{"compound": "CaSc₂Si₂", "space_group": "P4mm", "method": "r²SCAN", "remark": "doubtful: the gap is so narrow that the bands may be inverted", "electron effective mass [m₀]": 2.14}
{"compound": "face-centered cubic gold", "method": "MACE-MPA-0 (machine-learned potential)", "volume per atom [Å³ per atom]": 18.1, "experimental value": "volume 16.96 Å³/atom (diffraction)"}
{"compound": "cesium tetrachloropalladate(II) (Cs₂PdCl₄)", "space_group": "P4/mmm", "method": "PET-MAD-S 1.6 (machine-learned potential)", "volume per atom [Å³ per atom]": 37.2, "experimental value": "volume 36.76 Å³/atom (diffraction)"}
{"compound": "barium aluminum tantalate (Ba₂AlTaO₆)", "space_group": "Fm3̄m", "method": "LDA", "remark": "without LO-TO splitting", "ω_max(Γ) [cm^-1]": 790}
{"compound": "Li₇BiO₆", "space_group": "R3", "system": "keeping the Li₇TaO₆ lattice", "method": "HSE06", "calculated E_gap [eV]": 4.11}
{"compound": "NbZrSi₂O₈", "space_group": "Amm2", "system": "under 1.5 GPa pressure", "method": "PET-OMat-S (machine-learned potential)", "remark": "doubtful: it relaxed to a cell whose proportions differ from the given one's by over 8%", "volume per atom [Å³ per atom]": 11.7}
{"compound": "orthorhombic tridymite (silica)", "space_group": "C222₁", "system": "uniaxial strain ε = -1.5% along [010]", "method": "PBE", "strain energy [meV atom⁻¹]": 0.723, "uniaxial stress σ (positive in tension) [GPa]": -1.006}
{"compound": "TiMo₃Fe₈", "space_group": "P3m1", "system": "uniaxial strain ε = -0.5% along [0001]", "method": "PET-OMat-S (machine-learned potential)", "volume per atom [Å³ per atom]": 12.2}
{"compound": "Hf₃SnO₈", "space_group": "Amm2", "system": "under biaxial strain of +1.2% in the (001) plane", "method": "LDA", "a-axis lattice constant [Å]": 3.558, "unit-cell edge length b [Å]": 7.188, "lattice constant c [Å]": 10.24, "volumetric mass density [g/cc]": 9.919, "mean nearest-neighbour distance [Å]": 2.044, "minimum first-shell distance around Sn [Å]": 2.041}
{"compound": "NaFe₂O₃", "space_group": "P3̄m1", "system": "+1.5% [11̄00] uniaxial strain, lateral dimensions fixed", "method": "PBE", "remark": "not the ground state", "net magnetic moment μ [μB/atom]": 1.50}
{"compound": "MoReS₄", "space_group": "P6̄m2", "method": "LAK", "remark": "doubtful: it includes the strain energy of another functional's geometry", "formation enthalpy [eV per atom]": -0.64}
{"compound": "AgCrSnO₄", "space_group": "Imma", "method": "PBE+U", "a-axis lattice constant [Å]": 6.234, "unit-cell edge length b [Å]": 6.563, "lattice constant c [Å]": 9.021}
{"compound": "Tm₇Co₄InGe₁₂", "space_group": "P4/m", "method": "PBE", "volume per atom [Å³ per atom]": 18.4}
{"compound": "VSnS₃Se", "space_group": "P3m1", "method": "PBE", "remark": "doubtful: the average over energy may be far from the value at the Fermi level itself, and can even change the other way", "DOS near E_F (about ±0.2 eV) [states/eV per atom]": 0.267}
{"compound": "wurtzite ZnTe", "space_group": "P63mc", "method": "PET-OMAD-S (machine-learned potential)", "polycrystalline shear modulus in the Voigt-Reuss-Hill approximation [GPa]": 23.25, "Young's modulus (Voigt–Reuss–Hill average) [GPa]": 60.09, "C11 [GPa]": 81.65, "C12 [GPa]": 36.81, "C13 [GPa]": 25.93, "C33 [GPa]": 93.83, "experimental value": "ZnTe (F-43m): shear modulus 23 GPa (polycrystal, 298 K), Young's modulus 61.1 GPa"}
{"compound": "CdHgS₂", "space_group": "P4̄m2", "system": "under biaxial strain of -0.75% in the (001) plane", "method": "MACE-MPA-0 (machine-learned potential)", "volume per atom [Å³ per atom]": 26.6}
{"compound": "YSc2Ga3N6", "space_group": "P3m1", "method": "PBEsol", "a-axis lattice constant [Å]": 3.152, "lattice constant c [Å]": 15.08, "volumetric mass density [g/cc]": 6.041, "mean nearest-neighbour distance [Å]": 2.191, "minimum first-shell distance around Sc [Å]": 2.210, "longest Sc bond length in the first coordination shell [Å]": 2.240}
{"compound": "Sc₂GaAlO₆", "space_group": "R3", "method": "PBEsol", "remark": "doubtful: it includes the strain energy of another functional's geometry", "formation enthalpy [eV per atom]": -3.03}
{"compound": "nickel germanide (NiGe)", "space_group": "Pmmn", "method": "PBE", "volumetric mass density [g/cc]": 8.128, "mean nearest-neighbour distance [Å]": 2.377, "a-axis lattice constant [Å]": 3.283, "unit-cell edge length b [Å]": 3.369, "lattice constant c [Å]": 4.852, "average Ge-site bond length (10 nearest neighbors) [Å]": 2.629}
{"compound": "WMoS4", "system": "sheet", "method": "r²SCAN", "ionisation energy [eV]": 5.89}
{"compound": "Bi2Te2Se", "space_group": "R-3m", "system": "-4.5% biaxial strain in the (0001) plane, other dimensions held", "method": "LDA", "strain energy [meV atom⁻¹]": 49.31, "direction-averaged in-plane stress σ_ip (positive for tension) [GPa]": -6.183}
{"compound": "Ba₂HfTiSe₆", "space_group": "P3̄m1", "system": "uniaxial strain ε = +3% along [0001]", "method": "PBE+SOC", "DOS near E_F (about ±0.2 eV) [states/eV per atom]": 0.235}
{"compound": "Cd7Sn", "space_group": "P4/mmm", "system": "+4.5% shear strain between [001] and [100]", "method": "SCAN", "DOS near E_F (about ±0.2 eV) [states/eV per atom]": 0.342}
{"compound": "SnSi₄C₅", "space_group": "R3m", "system": "under biaxial strain of -1.2% in the (101̄0) plane", "method": "PET-OMAD-S (machine-learned potential)", "strain energy [meV atom⁻¹]": 4.810, "direction-averaged in-plane stress σ_ip (positive for tension) [GPa]": -5.769}